Simulation summary

compound; space group; case; theory; remark; result; experiment
tetragonal Ga2SiTe; No. 122; -; TPSSh; -; computed E_g^dir 1.537 eV; -
LaZrPt2Ge2; P-3m1; -; PBEsol; -; bulk modulus B 129 GPa; -
rhombohedral C3Si7; No. 160; -; LDA; -; electronic DOS in a window of about ±0.2 eV centered on the Fermi energy 0.239 states/eV per atom; -
rhombohedral Ba2SrMn2O8; No. 166; (0001) biaxial strain, ε = +0.75%; HSE06; -; "a 5.729 Å; c 20.95 Å; ρ_calc 5.022 g/cc; mean NN distance 1.876 Å; shortest Ba–X distance (X in the first shell) 2.512 Å; longest Ba bond length in the first coordination shell 2.936 Å"; -
orthorhombic LuAuOS; No. 67; -; WC; doubtful: it includes the strain energy of another functional's geometry; ΔH_f -1.93 eV/atom; -
zircon (ZrSiO4); -; (110) biaxial strain, ε = -1%; r2SCAN; -; average volume per atom 10.9 Å³/atom; unstrained ZrSiO4 (I41/amd): volume 10.99 Å³/atom (diffraction)
orthorhombic Rh4AgLi; No. 47; -; r2SCAN; -; average volume per atom 14.0 Å³/atom; -
rhombohedral Ag2ScInBr6; No. 146; -; r2SCAN; -; average volume per atom 30.0 Å³/atom; -